compound; space group; system; observed; theory; remark; result
Sn3Mg3K2O10; C2/m; NSP calculation; -; r2SCAN meta-GGA; -; atomic volume 14.6 A^3/atom
CdBiO2I; Amm2; -; CdBiO2I (alloy, I4/mmm): band gap = 2.52 eV (nanostructure, optical absorption edge); an optimally tuned hybrid with spin-orbit coupling; -; calculated E_g 2.85 eV
ThMgAl; P-62m; -; -; r2SCAN meta-GGA; the magnetic order is undecided; total magnetic moment per atom 0.05 μB/atom
Sr2CrOsO6; Fm-3m; -; Sr2CrOsO6 (R-3): saturation moment per atom = 0.022 μB (polycrystal, 4.5 K, vibrating-sample magnetometry up to 35 T); r2SCAN meta-GGA; -; total magnetic moment per atom 0.00 μB/atom
LiPF6; R-3; -; density = 2.84 g/cm³; r2SCAN meta-GGA; -; "D_calc 2.95 g/cc; formation energy with respect to competing phases -73 meV atom⁻¹; cohesive energy E_c 4.24 eV/atom"
ordered BiTeBr0.5Cl0.5; Pm; -; -; r2SCAN+D3; -; total magnetic moment per atom 0.00 μB/atom
MgGd2Sb4; P-4m2; -; -; r2SCAN+rVV10; -; bulk modulus B_0 60 GPa
YbLaO2; R-3m; -; -; GGA-PBE; -; "D_calc 9.23 g/cc; formation energy with respect to competing phases 27 meV atom⁻¹; cohesive energy E_c 5.86 eV/atom; DOS(E_F) 0.53 per eV per atom"
ordered Bi2Se1.5S1.5; P21/m; gap: HSE06, wavelength: 589, thickness: 500; -; r2SCAN+rVV10; -; calculated Kane energy at the minimum direct band gap 0.16 eV
PtErSb; F-43m; -; -; HSE06 hybrid DFT; 4f levels left out; calculated smallest direct gap 0.67 eV
ordered Rb0.5K0.5Te; P-62m; -; -; r2SCAN meta-GGA; -; "D_calc 3.44 g/cc; formation energy with respect to competing phases 1 meV atom⁻¹; cohesive energy E_c 2.55 eV/atom"
Pt2Pd3NiSi3; Amm2; -; -; GGA-PBE; -; total magnetic moment per atom 0.00 μB/atom
Os2ReTa2Zr; P-3m1; -; -; r2SCAN meta-GGA; -; ΔH_f -0.46 eV/atom
V3AlC; Pm-3m; -; -; r2SCAN meta-GGA; -; "D_calc 4.99 g/cc; cohesive energy E_c 5.40 eV/atom; DOS(E_F) 0.60 per eV per atom"
CoFe3YB4; P21/m; NSP calculation; -; r2SCAN meta-GGA; -; bulk modulus B_0 251 GPa
Tl2CuNiCl6; P4/mmm; -; -; r2SCAN+U; -; ΔH_f -0.97 eV/atom
Ga2PtTe4; P-3m1; -; -; HSE06 hybrid DFT; -; calculated E_g 0.88 eV
V3Li2O7; P1; -; -; r2SCAN+U; -; "D_calc 3.73 g/cc; formation energy with respect to competing phases 68 meV atom⁻¹"
AuCs5Te2; C2/c; -; -; GGA-PBE; -; "D_calc 3.57 g/cc; formation energy with respect to competing phases 55 meV atom⁻¹; cohesive energy E_c 2.24 eV/atom"
Hg3Tl2S4; P1; -; Hg3Tl2S4 (C2/c): optical gap = 2.05 eV (at an unstated temperature); an optimally tuned hybrid with spin-orbit coupling; -; calculated E_g 1.37 eV
GeSbAsTe; Pm; -; -; vdW-DF3-opt2; -; ΔH_f -0.03 eV/atom
KTe; P-62m; -; -; r2SCAN+rVV10; -; bulk modulus B_0 16 GPa
RbCu4S4; I4/m; -; -; r2SCAN meta-GGA; -; "D_calc 4.55 g/cc; cohesive energy E_c 3.61 eV/atom; DOS(E_F) 0.704 per eV per atom"
GdAl2; P63/mmc; -; GdAl2 (Fd-3m): saturation moment per atom = 2.277 μB (pendulum magnetometer); r2SCAN meta-GGA; the magnetic order is undecided; "maximum local magnetic moment 7.33 μB; saturation magnetisation μ_0M_s 0.00 T; abs((N_↑ − N_↓)/(N_↑ + N_↓)) at E_F 0.0 %; energy advantage of parallel spin alignment over the best alternative arrangement -1 meV per magnetic atom"